Simulation summary

B2 RuAl (space group Pm3̄m)
functional: DFT-PBE
C44: 123.4 GPa
Poisson's ratio (Hill): 0.275
polycrystalline longitudinal sound velocity: 6.609 km s⁻¹
polycrystalline transverse sound velocity: 3.684 km s⁻¹
elastic Debye temperature θD: 511.1 K
lab value: Poisson's ratio 0.28 (polycrystal, experimental column of Table 8)

NiO (space group R-3m)
functional: PBEsol+U
C44: 137.1 GPa
highest spin magnetic moment among all atomic sites: 1.680 μB
Poisson's ratio (Hill): 0.280
polycrystalline longitudinal sound velocity: 7.469 km s⁻¹
polycrystalline transverse sound velocity: 4.130 km s⁻¹
elastic Debye temperature θD: 656.6 K
lab value: ordered moment 2 μB (rhombohedral, for Ni, neutron diffraction), Poisson's ratio 0.278 (trigonal, single crystal, 296 K, Hill average from single-crystal constants, ultrasonic pulse), longitudinal speed of sound 6.58 km/s (trigonal, single crystal, 296 K, Hill average from single-crystal constants, ultrasonic pulse), transverse speed of sound 3.614 km/s (trigonal, single crystal, 300 K, Hill average from single-crystal constants, ultrasonic pulse), Debye temperature 579.2 K (trigonal, single crystal, 296 K, from elastic constants, ultrasonic pulse)

rock-salt LaSe (space group Fm3̄m)
functional: DFT-PBE
C44: 16.09 GPa
Poisson's ratio (Hill): 0.302
polycrystalline longitudinal sound velocity: 4.184 km s⁻¹
polycrystalline transverse sound velocity: 2.230 km s⁻¹
elastic Debye temperature θD: 242.9 K
lab value: Debye temperature 231 K (NaCl type, calorimetric, from specific heat at helium temperatures)

ordered Sn₀.₅Ge₀.₅S (space group P4/mmm)
functional: PET-OMAD-S (machine-learned potential)
C44: 14.22 GPa
Poisson's ratio (Hill): 0.319
polycrystalline longitudinal sound velocity: 4.619 km s⁻¹
polycrystalline transverse sound velocity: 2.382 km s⁻¹
elastic Debye temperature θD: 286.0 K

CrReO₆ (space group P4mm)
functional: PET-OMat-S (machine-learned potential)
remark: doubtful: it relaxed to a cell whose proportions differ from the given one's by over 8%
C44: 11.92 GPa
Poisson's ratio (Hill): 0.202

Heusler TiAlRu₂ (space group Fm3̄m)
functional: DFT-PBE
C44: 95.01 GPa
Poisson's ratio (Hill): 0.307
polycrystalline longitudinal sound velocity: 6.405 km s⁻¹
polycrystalline transverse sound velocity: 3.379 km s⁻¹
elastic Debye temperature θD: 465.4 K

Pb₂ZnSeTe₂ (space group P3m1), at 3 GPa
functional: DFT (LDA)
C44: 29.62 GPa
Poisson's ratio (Hill): 0.393
polycrystalline longitudinal sound velocity: 3.189 km s⁻¹
polycrystalline transverse sound velocity: 1.337 km s⁻¹
elastic Debye temperature θD: 152.1 K

Ti₃V₃Tl₂C₂ (space group P4̄m2)
functional: PET-OMat-S (machine-learned potential)
C44: 47.27 GPa
Poisson's ratio (Hill): 0.340
polycrystalline longitudinal sound velocity: 5.158 km s⁻¹
polycrystalline transverse sound velocity: 2.538 km s⁻¹
elastic Debye temperature θD: 347.9 K

ordered Si₀.₅Ge₀.₅ (space group P3̄m1)
functional: GFN1-xTB (tight binding)
C44: 29.64 GPa

Mn₃Cu₃SbP₂ (space group P6̄)
functional: MACE-MPA-0 (machine-learned potential)
remark: not the ground state
C44: 25.02 GPa

TaSiC₂ (space group P3m1)
functional: SevenNet-0 (machine-learned potential)
C44: 57.17 GPa
Poisson's ratio (Hill): 0.349
polycrystalline longitudinal sound velocity: 6.073 km s⁻¹
polycrystalline transverse sound velocity: 2.924 km s⁻¹
elastic Debye temperature θD: 425.4 K

Fe₃GaO₆ (space group R3)
functional: MACE-MPA-0 (machine-learned potential)
C44: 56.61 GPa
Poisson's ratio (Hill): 0.322
polycrystalline longitudinal sound velocity: 6.731 km s⁻¹
polycrystalline transverse sound velocity: 3.451 km s⁻¹
elastic Debye temperature θD: 523.7 K

HfCrSb2 (space group P-3m1)
functional: SevenNet-l3i5 (machine-learned potential)
remark: not the ground state
C44: 64.93 GPa
Poisson's ratio (Hill): 0.290
polycrystalline longitudinal sound velocity: 3.437 km s⁻¹
polycrystalline transverse sound velocity: 1.868 km s⁻¹
elastic Debye temperature θD: 220.6 K

ordered Mg₀.₂Zn₀.₈S (space group I4̄m2)
functional: PET-MAD-S 1.6 (machine-learned potential)
C44: 41.98 GPa
Poisson's ratio (Hill): 0.313
polycrystalline longitudinal sound velocity: 5.546 km s⁻¹
polycrystalline transverse sound velocity: 2.893 km s⁻¹
elastic Debye temperature θD: 354.1 K

KLaNb₂O₆ (space group P4/mmm)
functional: MACE-MPA-0 (machine-learned potential)
C44: 46.55 GPa

HfFe6Si6 (space group P6/mmm)
functional: PET-OMat-S (machine-learned potential)
remark: not the ground state
C44: 104.3 GPa
Poisson's ratio (Hill): 0.290
polycrystalline longitudinal sound velocity: 6.447 km s⁻¹
polycrystalline transverse sound velocity: 3.508 km s⁻¹
elastic Debye temperature θD: 505.1 K